First-principles data

1. Heusler Co2MnSi (Fm-3m): B3LYP spin magnetic moment of Co 1.06 μ_B, spin magnetic moment of Mn 3.34 μ_B [experimental value: ordered moment = 0.75 μB (Heusler, for Co), ordered moment = 3.6 μB (L21, for Mn)]
2. hexagonal BaV6O11 (barium vanadium oxide) (P6_3/mmc): HSE06 hybrid DFT computed VBM–CBM gap 1.74 eV
3. bcc Cs: rVV10 cell volume per atom 100.2 Å³ per atom [experimental value: volume = 110.45 Å³/atom (5 K, diffraction)]
4. monoclinic ICl (P2_1/c): BLYP (remark: it relaxed far from the starting structure) ΔE_f -0.17 eV/atom [experimental value: formation enthalpy = -8.44 kcal/mol (α, 298 K)]
5. alpha-Al: DFT (PBEsol) longitudinal sound speed c_l 6.78 km/s, transverse acoustic velocity 3.46 km/s, Debye temp. 456 K [experimental value: longitudinal speed of sound = 6.42 km/s (298 K), transverse speed of sound = 3040 m/s (298 K, rolled), Debye temperature = 420 K (approximate value)]
6. cubic Cs2TlAgBr6 (cesium thallium silver bromide) (Fm-3m): rev-vdW-DF2 ΔE_f -1.06 eV/atom
7. K2CuNbS4 (Fddd), on the r2SCAN+rVV10 structure: DD-r²SCANH with spin-orbit coupling computed VBM–CBM gap 3.73 eV
8. kyawthuite (BiSbO4) (C2/c): vdW-DF2 unit-cell parameter a 12.362 Å, lattice parameter b 5.079 Å, c-axis length 5.739 Å, unit-cell angle β 104.41 ° [experimental value: b = 4.878 Å (single crystal, single-crystal XRD, on the paper's own axes)]
9. cubic Li2Pt3B (lithium platinum boride) (P4_332): SCAN cell volume per atom 12.7 Å³ per atom [experimental value: volume = 12.84 Å³/atom (diffraction)]
10. β-PbF2: B3LYP K_0 68 GPa [experimental value: bulk modulus = 61.07 GPa (fluorite, 300 K, adiabatic, from single-crystal elastic constants, ultrasonic pulse)]
11. O'3-NaNiO2: AM05 computed smallest direct gap 0.35 eV
12. cotunnite-type SrH2 (Pnma): r²SCANh computed smallest direct gap 5.00 eV
13. Ni2Si (Pnma): DFT (PBEsol) K_0 219 GPa [experimental value: bulk modulus = 147 GPa (orthorhombic Pbnm, x-ray diffraction)]
14. Li2PbGeS4 (I-42m): LAK unit-cell parameter a 6.528 Å, c-axis length 8.245 Å [experimental value: a = 6.522, c = 7.76 Å]
15. rock-salt YbAs: B3LYP spin magnetic moment of Yb 0.14 μ_B [experimental value: ordered moment = 0.85 μB (for Yb)]
16. rhombohedral Bi (R-3m): r²SCAN+rVV10 cohesive energy E_coh 2.55 eV/atom [experimental value: cohesive energy = 207.1 kJ/mol (sublimation enthalpy at 298 K)]
17. KAg2PS4 (I-42m): r²SCAN+D3 cell volume per atom 22.0 Å³ per atom [experimental value: volume = 22.56 Å³/atom (diffraction)]
18. cementite (Fe3C) (Pnma): vdW-DF3-opt2 ΔE_f 0.00 eV/atom [experimental value: formation enthalpy = 5 kcal/mol, or 0.0542 eV/atom (298 K)]
19. lawrencite (FeCl2): PBE+D3 (remark: D3 may have made this false) spin magnetic moment of Fe 3.47 μ_B [experimental value: ordered moment = 4.4 μB (hexagonal, for Fe, neutron diffraction)]
20. Ni3Sn-type LaAl3 (P6_3/mmc): DFT (PBEsol) unit-cell parameter a 6.610 Å, c-axis length 4.585 Å [experimental value: a = 6.662, c = 4.609 Å (hexagonal, Mg3Cd type)]
21. tetragonal TbVO4 (terbium vanadium oxide) (I4_1/amd): DFT (PBEsol) single-crystal elastic constant C33 324 GPa, single-crystal elastic constant C44 45.5 GPa, single-crystal elastic constant C66 16.0 GPa [experimental value: C66 = 13.1 GPa]
22. orthorhombic BaV2O6·H2O (P2_12_12_1): vdW-DF-cx unit-cell parameter a 7.340 Å, lattice parameter b 8.970 Å, c-axis length 9.778 Å
23. cubic Cs2AgBiBr6 (cesium silver bismuth bromide) (Fm-3m): RPBE isotropic shear modulus 3.54 GPa, Young's modulus of a randomly oriented polycrystal 9.82 GPa, polycrystalline Poisson's ratio ν 0.385, single-crystal elastic constant C11 16.3 GPa, single-crystal elastic constant C12 13.2 GPa, single-crystal elastic constant C13 13.2 GPa [experimental value: Young's modulus = 22.6 GPa, C11 = 40.2 GPa (single crystal, 293 K, Brillouin light scattering), C12 = 19.4 GPa (single crystal, 293 K, Brillouin light scattering)]
24. C15 ZrMo2 (Fd-3m): optB88-vdW K_0 193 GPa [experimental value: bulk modulus = 200.4 GPa (longitudinal and transverse sound velocities)]